Relaxed structures from a DFT study of interstitial Ar in BN (F-43m)

They can include metastable forms and reference structures, such as a clean host or a free molecule. Learned potentials proposed many of the starting structures, and made any amorphous part.

A periodic cell (ArB64N64, charge +2), relaxed in r2SCAN with forces of up to 0.63 eV/Å left:
129
Lattice="-7.2194 0 7.2194 0 7.2194 7.2194 -7.2194 7.2194 0" pbc="T T T"
B -3.591 1.788 1.804
B -7.061 5.44 1.9
B -8.958 7.338 1.9
N -2.686 2.683 2.694
N -4.496 4.492 2.694
N -6.238 6.318 2.766
N -8.08 8.16 2.765
B -7.19 3.585 3.626
B -3.606 3.573 3.574
B -9.003 5.397 3.648
B -5.382 5.392 3.621
B -10.815 7.207 3.625
B -9.005 9.016 3.622
B -5.393 9.007 3.626
B -7.182 7.216 3.653
N -4.494 2.685 4.496
N -6.292 4.491 4.512
N -2.7 4.478 4.465
N -8.095 6.304 4.524
N -4.505 6.297 4.492
N -9.908 8.105 4.511
N -6.288 8.111 4.535
N -8.1 9.894 4.492
B -1.81 3.516 5.318
B -3.662 5.369 5.318
B -7.186 1.799 5.399
B -8.999 3.59 5.422
B -5.404 3.58 5.399
B -10.808 5.399 5.421
B -7.196 5.394 5.421
B -12.599 7.213 5.399
B -9.006 7.202 5.422
B -5.395 7.199 5.425
B -10.817 8.993 5.399
B -7.2 9.003 5.426
B -3.585 9.008 5.426
B -5.389 10.812 5.425
N -2.739 6.35 6.131
N -8.044 11.66 6.131
N -6.293 2.688 6.306
N -8.098 4.492 6.316
N -4.495 4.487 6.296
N -9.906 6.3 6.316
N -6.291 6.296 6.319
N -11.711 8.105 6.306
N -8.102 8.106 6.319
N -4.484 8.096 6.328
N -9.912 9.904 6.297
N -6.302 9.916 6.327
B -1.783 5.395 6.397
B -8.992 1.794 7.213
B -10.805 3.593 7.22
B -7.196 3.591 7.213
B -12.603 5.406 7.211
B -9.002 5.395 7.216
B -5.4 5.386 7.212
B -10.808 7.202 7.213
B -7.199 7.2 7.221
B -3.594 7.206 7.227
B -14.337 7.279 7.193
B -12.611 9.007 7.21
B -9.012 8.997 7.212
B -5.393 9.007 7.226
B -10.885 10.732 7.193
B -7.191 10.803 7.229
N -8.094 2.687 8.116
N -9.906 4.494 8.116
N -6.292 4.488 8.117
N -11.712 6.305 8.117
N -8.1 6.299 8.115
N -4.478 6.274 8.118
N -13.473 8.144 8.122
N -9.911 8.106 8.117
N -6.293 8.106 8.117
N -2.661 8.089 8.118
N -11.749 9.868 8.123
N -8.126 9.921 8.118
N -4.491 9.907 8.117
N -6.307 11.738 8.118
Ar -9 12.615 8.053
N -10.181 11.437 8.3
N -7.822 13.794 8.299
B -9.004 3.59 9.011
B -10.809 5.396 9.013
B -7.196 5.397 9.012
B -12.585 7.216 9.036
B -9.001 7.202 9.012
B -5.394 7.205 9.023
B -14.401 9.031 9.033
B -10.823 8.978 9.035
B -7.193 9.006 9.023
B -12.639 10.795 9.035
B -5.393 10.806 9.022
B -9.046 10.675 9.12
B -10.943 12.571 9.119
N -8.097 4.491 9.913
N -9.907 6.301 9.913
N -6.29 6.3 9.913
N -11.709 8.102 9.937
N -8.099 8.11 9.913
N -4.487 8.101 9.916
N -13.517 9.908 9.935
N -6.298 9.911 9.918
N -9.925 9.851 9.984
N -11.766 11.693 9.984
N -8.096 11.71 9.961
N -9.908 13.523 9.958
B -9.002 5.396 10.783
B -10.807 7.201 10.818
B -7.18 7.219 10.793
B -8.998 8.996 10.841
B -5.392 9.006 10.818
B -14.415 10.811 10.817
B -12.621 12.62 10.84
B -10.822 10.796 10.872
N -8.084 6.313 11.684
N -9.903 8.119 11.711
N -6.292 8.108 11.714
N -8.097 9.906 11.732
N -13.498 11.715 11.711
N -9.909 11.708 11.744
N -11.712 13.52 11.732
N -11.715 9.9 11.754
B -7.121 5.423 12.538
B -8.974 7.276 12.537
N -8.093 8.108 13.516
N -9.901 9.905 13.539
N -11.712 11.715 13.538
N -13.508 13.526 13.516

A periodic cell (ArB64N64, charge +2), relaxed in r2SCAN with forces of up to 0.64 eV/Å left:
129
Lattice="-7.2194 0 7.2194 0 7.2194 7.2194 -7.2194 7.2194 0" pbc="T T T"
B -3.624 1.786 1.842
B -1.804 3.605 1.837
B -3.615 5.418 1.815
B -7.211 9.014 1.814
N -2.711 2.698 2.714
N -4.513 4.511 2.701
N -6.311 6.318 2.685
N -8.118 8.116 2.702
B -5.411 1.803 3.615
B -3.61 3.608 3.612
B -5.401 5.422 3.588
B -1.806 5.412 3.612
B -10.826 7.218 3.615
B -7.207 7.228 3.589
B -3.619 7.204 3.589
B -9.02 9.019 3.612
B -5.425 9.009 3.588
B -7.217 10.823 3.611
N -4.514 2.705 4.509
N -6.31 4.516 4.486
N -2.708 4.509 4.505
N -8.113 6.318 4.485
N -4.512 6.314 4.495
N -9.924 8.114 4.508
N -6.315 8.118 4.496
N -8.119 9.921 4.505
B -7.211 1.796 5.418
B -3.606 1.803 5.41
B -5.404 3.616 5.401
B -1.803 3.606 5.405
B -10.834 5.417 5.418
B -3.609 5.411 5.402
B -0.002 5.408 5.41
B -7.14 5.489 5.382
B -12.633 7.216 5.416
B -9.012 7.225 5.401
B -5.413 7.216 5.399
B -1.814 7.206 5.401
B -3.688 8.942 5.382
B -7.218 9.02 5.403
B -5.422 10.815 5.401
Ar -9.027 3.602 6.24
N -6.327 2.729 6.307
N -4.513 4.514 6.307
N -9.9 6.301 6.307
N -2.712 6.315 6.307
N -6.275 6.354 6.313
N -11.731 8.117 6.306
N -8.115 8.116 6.307
N -4.552 8.077 6.313
N -9.925 9.923 6.305
N -6.314 9.918 6.306
N -8.12 11.727 6.306
N -7.846 4.783 6.486
B -3.609 3.605 7.202
B -5.387 5.425 7.223
B -1.802 5.412 7.202
B -10.832 7.217 7.212
B -7.203 7.242 7.223
B -3.624 7.188 7.224
B -12.632 9.015 7.212
B -9.024 9.02 7.202
B -5.441 9.005 7.224
B -7.217 10.826 7.203
B -7.084 3.65 7.307
B -8.979 5.545 7.306
B -1.848 8.883 7.31
B -3.745 10.781 7.309
N -8.117 2.7 8.149
N -9.929 4.511 8.149
N -11.727 6.31 8.107
N -4.511 6.312 8.125
N -13.539 8.121 8.106
N -9.926 8.112 8.103
N -6.316 8.118 8.125
N -11.737 9.922 8.102
N -8.118 9.92 8.103
N -9.927 11.731 8.103
N -6.309 11.729 8.102
N -8.119 13.539 8.103
N -6.26 4.527 8.173
N -8.102 6.368 8.173
N -2.726 8.061 8.174
N -4.568 9.903 8.174
B -3.609 5.411 9.007
B -12.633 7.216 9.006
B -9.027 7.225 9.03
B -5.414 7.215 9.036
B -10.847 9.002 8.981
B -7.217 9.019 9.007
B -12.623 10.821 9.03
B -9.023 10.825 8.972
B -5.423 10.829 9.03
B -7.199 12.649 8.982
B -9.019 14.425 9.03
B -7.204 5.425 9.06
N -8.116 4.513 9.933
N -9.928 6.315 9.921
N -6.309 6.319 9.943
N -11.734 8.114 9.904
N -8.122 8.103 9.901
N -4.518 8.111 9.944
N -13.533 9.921 9.921
N -9.941 9.907 9.872
N -6.3 9.924 9.901
N -11.745 11.726 9.901
N -8.105 11.744 9.873
N -9.924 13.548 9.9
B -9.051 8.947 10.727
B -10.902 10.798 10.726
B -7.142 10.852 10.726
B -8.996 12.706 10.726
B -7.22 7.213 10.833
B -12.635 12.628 10.834
N -8.065 9.871 11.54
N -9.979 11.782 11.54
N -8.122 6.317 11.727
N -9.932 8.114 11.706
N -6.323 8.125 11.737
N -11.735 9.915 11.705
N -13.531 11.726 11.728
N -11.723 13.525 11.737
B -9.016 10.833 11.803
N -8.147 8.13 13.526
N -11.719 11.702 13.527
N -13.535 13.533 13.525
N -10.203 9.645 13.709
B -12.634 12.635 14.431
B -14.433 14.434 14.431

A periodic cell (ArB140N140), relaxed in r2SCAN:
281
Lattice="0 -10.829 -7.2194 10.829 7.2194 0 7.2194 0 10.829" pbc="T T T"
B 10.727 -3.696 -7.119
N 0.91 -9.933 -6.29
N 2.729 -8.028 -6.224
N 9.84 -4.531 -6.222
B 3.633 -8.993 -5.364
B 1.811 -7.177 -5.37
B 5.423 -7.204 -5.399
B 7.212 -5.41 -5.4
B 8.988 -3.612 -5.37
B 10.835 -1.807 -5.404
N 2.708 -9.915 -4.498
N 0.901 -8.111 -4.497
N 4.523 -8.099 -4.484
N 2.709 -6.285 -4.482
N 6.315 -6.306 -4.499
N 4.517 -4.505 -4.509
N 8.096 -4.506 -4.483
N 6.322 -2.705 -4.512
N 9.92 -2.704 -4.497
B 1.803 -9.015 -3.6
B 3.61 -7.2 -3.59
B 7.217 -7.209 -3.606
B 1.801 -5.401 -3.596
B 5.412 -5.405 -3.599
B 9.013 -5.407 -3.597
B 3.607 -3.616 -3.618
B 7.208 -3.605 -3.594
B 10.825 -3.607 -3.599
B 9.023 -1.802 -3.601
B 10.826 0.002 -3.601
N 2.705 -8.111 -2.699
N 6.314 -8.109 -2.709
N 4.51 -6.303 -2.694
N 8.116 -6.299 -2.711
N 2.701 -4.5 -2.698
N 6.306 -4.502 -2.694
N 9.923 -4.509 -2.699
N 4.509 -2.702 -2.711
N 8.116 -2.702 -2.698
N 11.731 -2.703 -2.701
N 6.316 -0.899 -2.708
N 9.923 -0.9 -2.699
N 8.119 0.898 -2.706
N 11.727 0.908 -2.699
B 3.604 -9.019 -1.807
B 5.411 -7.209 -1.8
B 9.026 -7.191 -1.829
B 3.602 -5.403 -1.796
B 7.214 -5.404 -1.801
B 10.832 -5.411 -1.803
B 1.79 -3.603 -1.801
B 5.405 -3.601 -1.799
B 9.022 -3.605 -1.8
B 12.635 -3.607 -1.804
B 3.599 -1.795 -1.829
B 7.214 -1.8 -1.8
B 10.828 -1.803 -1.8
B 5.409 0.007 -1.805
B 9.02 -0.001 -1.8
B 12.63 0.006 -1.799
B 7.21 1.796 -1.802
B 10.82 1.802 -1.799
N 8.122 -8.07 -0.961
N 4.507 -8.115 -0.905
N 2.703 -6.312 -0.897
N 6.311 -6.306 -0.901
N 9.931 -6.31 -0.906
N 4.5 -4.5 -0.896
N 8.118 -4.507 -0.9
N 11.735 -4.508 -0.904
N 2.67 -2.686 -0.9
N 6.306 -2.699 -0.899
N 9.925 -2.706 -0.899
N 13.538 -2.704 -0.904
N 4.49 -0.87 -0.902
N 8.117 -0.902 -0.897
N 11.731 -0.901 -0.898
N 6.312 0.903 -0.895
N 9.92 0.899 -0.895
N 8.098 2.684 -0.896
N 11.719 2.704 -0.893
N 9.848 4.433 -0.892
N 0.569 -1.233 -0.593
B 5.404 -9.024 -0.016
B 3.608 -7.216 0
B 7.221 -7.205 -0.013
B 5.408 -5.407 0.002
B 9.026 -5.412 -0.003
B 12.639 -5.411 -0.005
B 3.595 -3.598 0.004
B 7.213 -3.606 0.001
B 10.832 -3.609 -0.001
B 14.44 -3.611 -0.006
B 5.4 -1.796 0.003
B 9.022 -1.805 0.002
B 12.636 -1.805 -0.001
B 7.214 -0.003 0.007
B 10.827 -0.003 0.003
B 5.45 1.832 0.027
B 9.01 1.79 0.009
B 12.628 1.805 0.006
B 7.22 3.61 0.012
B 10.797 3.569 0.027
B 8.99 5.389 0.025
B 1.713 -1.907 0.103
B 3.709 0.09 0.102
N 6.321 -8.122 0.891
N 4.514 -6.317 0.901
N 8.126 -6.317 0.897
N 11.742 -6.309 0.896
N 2.704 -4.516 0.909
N 6.313 -4.511 0.901
N 9.93 -4.513 0.899
N 13.543 -4.51 0.898
N 4.5 -2.7 0.903
N 8.121 -2.71 0.901
N 11.735 -2.708 0.9
N 15.347 -2.71 0.895
N 2.695 -0.893 0.931
N 6.315 -0.904 0.91
N 9.926 -0.906 0.904
N 13.541 -0.904 0.9
N 8.115 0.895 0.913
N 11.73 0.898 0.907
N 6.332 2.719 0.924
N 9.909 2.683 0.922
N 8.107 4.503 0.923
N 4.597 0.925 0.998
N 11.707 4.424 0.997
B 7.231 -9.031 1.775
B 5.422 -7.221 1.797
B 9.037 -7.223 1.798
B 3.613 -5.418 1.802
B 7.222 -5.418 1.799
B 10.838 -5.414 1.799
B 5.408 -3.61 1.802
B 9.025 -3.615 1.799
B 12.641 -3.61 1.798
B 16.252 -3.618 1.8
B 3.6 -1.8 1.814
B 7.217 -1.811 1.802
B 10.832 -1.809 1.801
B 14.448 -1.808 1.797
B 1.801 0.002 1.827
B 5.449 0.005 1.849
B 9.022 -0.009 1.808
B 12.64 -0.004 1.802
B 7.227 1.806 1.821
B 10.825 1.789 1.816
B 9.015 3.601 1.822
B 12.627 3.57 1.848
B 10.802 5.39 1.856
N 6.339 -9.958 2.703
N 8.157 -8.139 2.703
N 6.326 -6.325 2.702
N 9.938 -6.318 2.704
N 4.513 -4.516 2.705
N 8.123 -4.519 2.699
N 11.741 -4.513 2.701
N 15.348 -4.513 2.71
N 6.312 -2.713 2.7
N 9.93 -2.715 2.699
N 13.546 -2.71 2.699
N 4.513 -0.904 2.716
N 8.121 -0.91 2.706
N 11.738 -0.908 2.701
N 15.358 -0.911 2.697
N 6.337 0.905 2.737
N 9.926 0.892 2.711
N 13.545 0.895 2.703
N 8.121 2.707 2.721
N 11.731 2.679 2.732
N 9.912 4.5 2.736
N 13.535 4.503 2.72
N 11.722 6.311 2.726
B 7.231 -7.23 3.607
B 10.861 -7.179 3.632
B 5.419 -5.421 3.604
B 9.028 -5.423 3.6
B 12.65 -5.402 3.612
B 7.216 -3.619 3.597
B 10.835 -3.618 3.597
B 14.447 -3.608 3.61
B 5.408 -1.812 3.605
B 9.025 -1.817 3.596
B 12.647 -1.81 3.596
B 16.26 -1.814 3.606
B 3.603 0.002 3.61
B 7.225 -0.004 3.613
B 10.837 -0.008 3.601
B 14.457 -0.007 3.596
B 5.417 1.814 3.62
B 9.028 1.803 3.609
B 12.642 1.791 3.613
B 10.829 3.601 3.62
B 14.441 3.605 3.612
B 12.632 5.41 3.618
B 9.114 -8.918 3.71
N 8.124 -6.315 4.514
N 11.751 -6.292 4.526
N 6.316 -4.518 4.506
N 9.931 -4.528 4.494
N 13.544 -4.504 4.516
N 4.512 -2.713 4.511
N 8.118 -2.724 4.491
N 11.743 -2.716 4.494
N 15.345 -2.707 4.515
N 6.308 -0.911 4.497
N 9.934 -0.915 4.494
N 13.558 -0.905 4.489
N 17.156 -0.91 4.509
N 4.498 0.906 4.501
N 8.124 0.903 4.506
N 11.746 0.893 4.501
N 15.349 0.898 4.506
N 9.93 2.711 4.506
N 13.542 2.7 4.512
N 11.732 4.509 4.517
N 13.534 6.316 4.514
B 7.215 -5.418 5.411
B 10.835 -5.403 5.422
B 5.413 -3.616 5.41
B 9.022 -3.641 5.381
B 12.641 -3.606 5.413
B 7.206 -1.824 5.382
B 10.845 -1.822 5.381
B 14.446 -1.803 5.408
B 5.386 -0.003 5.383
B 9.029 -0.006 5.373
B 12.668 -0.006 5.383
B 16.249 -0.005 5.411
B 7.21 1.817 5.389
B 10.846 1.811 5.387
B 14.446 1.801 5.412
B 12.639 3.607 5.413
B 14.437 5.41 5.412
N 8.116 -4.517 6.313
N 9.927 -2.761 6.253
N 6.314 -2.714 6.309
N 8.107 -0.923 6.256
N 11.785 -0.906 6.254
N 15.344 -0.904 6.316
N 6.266 0.901 6.255
N 9.945 0.913 6.26
N 13.545 0.902 6.311
N 17.145 0.897 6.315
N 11.737 2.706 6.311
N 15.345 2.702 6.314
N 13.537 4.51 6.313
N 15.337 6.313 6.31
B 9.027 -1.883 7.121
B 7.145 0.002 7.119
B 10.908 -0.008 7.122
B 9.022 1.88 7.122
B 7.21 -3.616 7.217
B 12.646 -1.801 7.208
B 14.442 -0.001 7.217
B 12.641 1.808 7.216
B 16.242 1.798 7.218
B 10.838 3.613 7.216
B 14.44 3.607 7.213
B 16.24 5.406 7.214
N 10.029 -1.008 7.849
N 8.019 1.005 7.847
N 8.117 -2.709 8.118
N 6.317 -0.905 8.115
B 9.033 0.007 8.133
N 11.734 0.902 8.118
N 9.931 2.708 8.116
N 13.543 2.711 8.118
N 17.137 2.696 8.121
N 15.337 4.505 8.117
B 12.671 3.643 9.027
B 16.209 3.573 9.029
B 14.451 5.421 9.023
B 7.15 -1.873 9.066
B 10.898 1.872 9.067
Ar 9.023 0 9.628
N 11.811 2.785 9.935
N 13.562 4.533 9.93
N 10.258 1.237 10.239

A periodic cell (ArB140N140, charge +2), relaxed in r2SCAN with forces of up to 0.18 eV/Å left:
281
Lattice="0 -10.829 -7.2194 10.829 7.2194 0 7.2194 0 10.829" pbc="T T T"
B 10.816 -3.525 -7.137
N 0.898 -9.862 -6.254
N 2.718 -8.109 -6.308
N 9.908 -4.509 -6.297
B 3.619 -9.016 -5.404
B 1.807 -7.219 -5.414
B 5.413 -7.219 -5.405
B 7.194 -5.413 -5.376
B 9.007 -3.599 -5.389
B 10.822 -1.771 -5.381
N 2.714 -9.911 -4.495
N 0.899 -8.103 -4.494
N 4.519 -8.121 -4.506
N 2.717 -6.328 -4.519
N 6.311 -6.32 -4.496
N 4.53 -4.523 -4.521
N 8.112 -4.508 -4.499
N 6.315 -2.707 -4.512
N 9.915 -2.699 -4.502
B 1.804 -9.013 -3.598
B 3.618 -7.224 -3.606
B 7.223 -7.223 -3.599
B 1.817 -5.449 -3.63
B 5.421 -5.422 -3.601
B 9.021 -5.413 -3.599
B 3.649 -3.63 -3.627
B 7.214 -3.606 -3.598
B 10.821 -3.604 -3.603
B 5.415 -1.807 -3.61
B 9.013 -1.802 -3.601
B 10.822 0.003 -3.603
N 2.708 -8.116 -2.702
N 6.326 -8.128 -2.701
N 4.53 -6.333 -2.704
N 8.123 -6.319 -2.703
N 2.77 -4.577 -2.726
N 6.319 -4.514 -2.702
N 9.923 -4.51 -2.705
N 4.52 -2.714 -2.71
N 8.116 -2.706 -2.701
N 11.725 -2.702 -2.706
N 6.312 -0.906 -2.706
N 9.919 -0.901 -2.703
N 8.108 0.891 -2.71
N 11.73 0.902 -2.707
B 1.889 -3.723 -1.86
B 3.609 -9.016 -1.806
B 5.426 -7.223 -1.804
B 3.643 -5.445 -1.804
B 7.222 -5.415 -1.799
B 10.822 -5.415 -1.807
B 5.421 -3.614 -1.8
B 9.02 -3.609 -1.8
B 12.621 -3.606 -1.812
B 3.631 -1.807 -1.802
B 7.215 -1.807 -1.8
B 10.822 -1.803 -1.802
B 5.412 -0.006 -1.802
B 9.016 -0.008 -1.802
B 12.634 0.001 -1.8
B 7.19 1.768 -1.806
B 10.829 1.788 -1.807
N 4.513 -8.117 -0.905
N 8.126 -8.128 -0.898
N 2.708 -6.316 -0.901
N 6.323 -6.32 -0.9
N 9.926 -6.318 -0.904
N 4.522 -4.519 -0.899
N 8.122 -4.513 -0.9
N 11.727 -4.512 -0.907
N 2.733 -2.708 -0.9
N 6.317 -2.709 -0.898
N 9.924 -2.707 -0.9
N 13.524 -2.7 -0.909
N 4.519 -0.901 -0.894
N 8.118 -0.904 -0.898
N 11.726 -0.899 -0.902
N 6.306 0.891 -0.9
N 9.922 0.9 -0.901
N 8.069 2.651 -0.893
N 11.727 2.72 -0.927
N 9.699 4.436 -0.828
N 1.081 -0.618 -0.618
B 5.412 -9 -0.01
B 3.607 -7.213 0.002
B 7.224 -7.217 0
B 5.421 -5.417 0.003
B 9.023 -5.415 -0.001
B 12.613 -5.418 -0.013
B 3.626 -3.612 0.004
B 7.22 -3.612 0.003
B 10.822 -3.609 -0.001
B 14.408 -3.59 -0.021
B 5.422 -1.807 0.007
B 9.022 -1.807 0.003
B 12.622 -1.796 -0.001
B 3.65 0.018 0.023
B 7.218 -0.008 0.005
B 10.826 -0.001 0.002
B 5.419 1.805 0.006
B 9.018 1.779 0.013
B 12.636 1.806 0.002
B 7.194 3.595 0.019
B 10.836 3.611 0
B 1.891 -1.747 0.116
B 8.964 5.382 0.144
N 6.317 -8.12 0.902
N 4.51 -6.316 0.902
N 8.124 -6.319 0.902
N 11.729 -6.317 0.897
N 2.704 -4.508 0.898
N 6.32 -4.515 0.905
N 9.927 -4.513 0.901
N 13.519 -4.507 0.894
N 4.522 -2.708 0.912
N 8.123 -2.709 0.905
N 11.727 -2.704 0.902
N 15.29 -2.651 0.891
N 6.321 -0.904 0.91
N 9.926 -0.902 0.904
N 13.52 -0.887 0.901
N 4.53 0.912 0.917
N 8.121 0.896 0.911
N 11.725 0.911 0.899
N 6.314 2.706 0.911
N 9.924 2.714 0.898
N 11.727 4.54 0.892
N 2.77 -0.879 0.971
N 8.072 4.505 0.959
B 7.222 -9.009 1.807
B 5.41 -7.212 1.804
B 9.027 -7.219 1.8
B 3.607 -5.413 1.803
B 7.22 -5.417 1.803
B 10.824 -5.415 1.8
B 5.419 -3.614 1.806
B 9.023 -3.612 1.804
B 12.616 -3.599 1.804
B 16.183 -3.464 1.768
B 3.643 -1.802 1.837
B 7.223 -1.809 1.807
B 10.824 -1.803 1.805
B 14.409 -1.767 1.803
B 1.816 0.028 1.843
B 5.429 0.001 1.816
B 9.026 -0.005 1.809
B 12.624 0.01 1.803
B 7.223 1.8 1.814
B 10.828 1.805 1.806
B 9.02 3.6 1.831
B 12.636 3.609 1.804
B 10.828 5.422 1.822
N 6.3 -9.907 2.707
N 8.123 -8.122 2.708
N 6.313 -6.32 2.704
N 9.93 -6.321 2.702
N 4.507 -4.515 2.703
N 8.122 -4.518 2.705
N 11.731 -4.512 2.702
N 15.346 -4.534 2.68
N 6.32 -2.711 2.709
N 9.927 -2.709 2.706
N 13.536 -2.705 2.704
N 4.531 -0.899 2.726
N 8.125 -0.906 2.711
N 11.729 -0.9 2.704
N 15.329 -0.891 2.708
N 6.327 0.902 2.715
N 9.927 0.904 2.706
N 13.529 0.907 2.704
N 8.124 2.701 2.716
N 11.728 2.712 2.702
N 9.924 4.514 2.712
N 13.534 4.513 2.706
N 11.727 6.325 2.71
B 9.038 -8.988 3.633
B 7.215 -7.222 3.604
B 10.836 -7.212 3.61
B 5.407 -5.418 3.601
B 9.025 -5.425 3.598
B 12.621 -5.408 3.616
B 7.219 -3.617 3.602
B 10.831 -3.611 3.6
B 14.401 -3.568 3.646
B 5.422 -1.807 3.61
B 9.028 -1.808 3.606
B 12.63 -1.796 3.606
B 16.226 -1.781 3.617
B 3.614 0.005 3.614
B 7.229 -0.003 3.612
B 10.828 0.002 3.607
B 14.428 0.009 3.609
B 5.423 1.807 3.611
B 9.029 1.8 3.615
B 12.628 1.805 3.605
B 10.827 3.608 3.611
B 14.432 3.603 3.6
B 12.626 5.415 3.604
N 8.12 -6.335 4.495
N 11.738 -6.315 4.513
N 6.308 -4.521 4.501
N 9.934 -4.526 4.495
N 13.539 -4.509 4.51
N 4.502 -2.712 4.501
N 8.125 -2.717 4.507
N 11.746 -2.708 4.495
N 15.332 -2.706 4.511
N 6.323 -0.905 4.514
N 9.93 -0.905 4.509
N 13.532 -0.9 4.509
N 17.134 -0.896 4.516
N 4.516 0.91 4.512
N 8.128 0.895 4.519
N 11.727 0.903 4.509
N 15.331 0.904 4.51
N 9.927 2.705 4.513
N 13.529 2.706 4.507
N 11.727 4.512 4.509
N 13.521 6.318 4.498
B 7.213 -5.448 5.381
B 10.835 -5.42 5.41
B 5.399 -3.621 5.388
B 9.036 -3.637 5.377
B 12.635 -3.605 5.414
B 7.226 -1.813 5.397
B 10.859 -1.808 5.384
B 14.427 -1.797 5.421
B 5.414 0.011 5.392
B 9.032 -0.003 5.414
B 12.63 0.001 5.41
B 16.229 0 5.414
B 7.229 1.803 5.415
B 10.826 1.802 5.411
B 14.425 1.797 5.403
B 9.026 3.608 5.416
B 12.62 3.602 5.403
B 14.409 5.413 5.375
N 8.117 -4.576 6.256
N 6.3 -2.71 6.295
N 9.989 -2.732 6.253
N 8.123 -0.932 6.329
N 11.738 -0.904 6.31
N 15.331 -0.904 6.317
N 6.32 0.897 6.323
N 9.926 0.896 6.32
N 13.531 0.901 6.312
N 17.133 0.895 6.313
N 11.727 2.704 6.312
N 15.331 2.706 6.314
N 13.532 4.508 6.312
N 15.288 6.326 6.258
B 7.206 -3.693 7.138
B 9.11 -1.864 7.107
B 16.184 5.452 7.066
B 7.23 -0.002 7.219
B 10.843 -0.001 7.216
B 14.427 -0.009 7.217
B 9.031 1.804 7.217
B 12.626 1.798 7.208
B 16.225 1.78 7.21
B 10.824 3.609 7.212
B 14.397 3.568 7.174
N 8.297 -2.99 7.841
N 6.091 -0.828 8.042
N 9.954 -0.904 8.123
N 8.122 0.889 8.147
N 11.739 0.907 8.12
N 9.931 2.707 8.12
N 13.536 2.709 8.116
N 17.127 2.686 8.122
N 15.348 4.541 8.147
Ar 7.92 -1.802 9.028
B 10.861 1.834 9.025
B 12.624 3.61 9.018
B 14.334 5.42 9.023
B 16.43 5.406 9.013
B 9.112 0.113 9.081
B 16.183 3.46 9.062
N 9.992 0.967 9.949
N 11.75 2.723 9.927
N 13.526 4.513 9.929
